DFT results

When monoclinic ordered TlKSe0.5S0.5 (space group P2_1/c) (2/2 superlattice) is calculated with PET-OMat-S (machine-learned potential), the V/N is 33.8 Å³ per atom.
We ran rev-vdW-DF2 on monoclinic InSH (space group Pm) and found that its formation energy per atom is -0.39 eV per atom.
When trigonal PdNi2 (space group P-3m1) is calculated with DFT-r2SCAN, the magnetization M is 0.61 Bohr magnetons per atom.
We ran DFT-r2SCAN on A-type gadolinium oxide and found that its V/N is 14.2 Å³ per atom. In the lab, Gd2O3 (Ia-3) shows a volume of 15.70 Å³/atom (diffraction).
When monoclinic RuSiTe4 (space group P2_1/c) (1/1 superlattice) is calculated with PET-OMat-S (machine-learned potential), the bulk modulus B0 is 58 GPa.
When orthorhombic Nb4PdIn (space group Cmmm) is calculated with PET-OMAD-S (machine-learned potential), the Voigt–Reuss–Hill shear modulus is 46.59 GPa, the Hill Young's modulus EH is 126.9 GPa, the isotropic Poisson ratio (VRH) is 0.362, the polycrystalline P-wave velocity is 4.780 km/s, the polycrystalline transverse sound velocity is 2.222 km/s and the Debye temperature ΘD from the average sound velocity is 287.6 K.
When orthorhombic Cr4CoNiB4 (space group Pmmn) (2/2 superlattice) is calculated with DFT-PBEsol, the theoretical band gap Eg is 0.00 eV.
When orthorhombic SnSeS (space group I2_12_12_1) (1/1 superlattice) is calculated with DFT-HSE06, the directional harmonic mean hole mass ⟨1/mh*⟩⁻¹ is 0.666 m₀.
When monoclinic Fe3Ni (space group C2/m) is calculated with LAK (remark: doubtful: it includes the strain energy of another functional's geometry), the formation energy per atom is 0.16 eV per atom.
We ran DFT (LDA) on trigonal HfNbSe2Te2 (space group P3m1) and found that its formation energy per atom is -0.83 eV per atom.
When AgPtCu2 (space group P2/c) (2 + 2 superlattice) is calculated with DFT-r2SCAN, the formation energy per atom is 0.00 eV per atom.
We ran PET-OMat-S (machine-learned potential) on FePd5 (space group Cmmm) and found that its V/N is 14.9 Å³ per atom.
We ran DFT-r2SCAN on orthorhombic TiNb (space group Pmmn) and found that its V/N is 17.6 Å³ per atom.
We ran PBEsol+DMFT on HfTiO (space group P2/c) (2 + 2 superlattice) and found that its largest lasting magnetic moment of any d shell in the paramagnetic regime is 0.057 μ_B, its largest instantaneous d-electron local moment is 1.549 μ_B and its quasi-particle mass in units of the bare band mass is 1.145.
When orthorhombic TiNiPt2Ga2 (space group Amm2) is calculated with DFT-HSE06, the density of states N(E) averaged over approximately EF ± 0.4 eV is 0.486 states/eV per atom.
When tetragonal MgTaPt2 (space group P4/mmm) is calculated with RPA@r2SCAN, the formation energy per atom is -0.77 eV per atom.